Simulation summary

Compound & Symmetry & Case & Functional & Average volume per atom [Å³ per atom] & expt. \\
\hline
monoclinic SrNiSe$_{2}$O$_{6}$ & C2/c, monoclinic & - & PBE+U & 15.8 & - \\
monoclinic Ti$_{2}$VCN$_{2}$ & C2, monoclinic & ordered C2 structure & DFT (PBE) & 9.5 & - \\
orthorhombic ZrTi$_{2}$VSi$_{4}$ & Pmm2, orthorhombic & under 8 GPa pressure & DFT (PBE) & 14.6 & - \\
trigonal ordered WS$_{0.5}$Se$_{0.5}$Te & P3m1, trigonal & -3% (0001) biaxial strain & DFT-LDA & 20.0 & - \\
rhombohedral Mn$_{2}$Fe$_{4}$CdPb & R$\bar{3}$m, rhombohedral & - & MACE-MPA-0 (machine-learned potential) & 14.5 & - \\
orthorhombic Mg$_{2}$Cd & Cmcm, orthorhombic & ε_[010] = +2.4%, uniaxial & DFT (PBE) & 22.1 & - \\
monoclinic ordered Sn$_{1.5}$Ge$_{1.5}$N$_{4}$ & Pm, monoclinic & - & DFT (PBE) & 14.9 & - \\
monoclinic Y$_{3}$Sc$_{4}$N$_{7}$ & Cm, monoclinic & - & PET-OMAD-S (machine-learned potential) & 12.5 & - \\
rhombohedral ordered NiS$_{0.5}$Te$_{0.5}$ & R3m, rhombohedral & -1.2% (0001) biaxial strain & PBE+D3(BJ) & 16.4 & - \\
rhombohedral ordered ZnSn$_{0.5}$Si$_{0.5}$O$_{3}$ & R3, rhombohedral & - & DFT (PBE) & 10.2 & - \\
cubic HfPtSi & F$\bar{4}$3m, cubic & - & DFT (PBE) & 18.9 & HfPtSi (Pnma): volume 15.91 Å³/atom (diffraction) \\
orthorhombic CaMnSnO$_{4}$ & Imma, orthorhombic & ε_[100] = +1%, uniaxial & DFT-LDA & 13.3 & - \\
rhombohedral FePt (iron platinum) & R$\bar{3}$m, rhombohedral & spin-polarized, FM & DFT (PBEsol) & 13.5 & FePt (P4/mmm): volume 13.70 Å³/atom (diffraction) \\
trigonal HfNb$_{2}$N$_{3}$ & P$\bar{3}$m1, trigonal & - & PET-OMat-S (machine-learned potential) & 11.3 & - \\
γ-indium monoselenide & - & - & PBE+D3(BJ) & 29.3 & - \\
trigonal SnZn$_{3}$O$_{4}$ & P3m1, trigonal & - & AM05 & 13.4 & - \\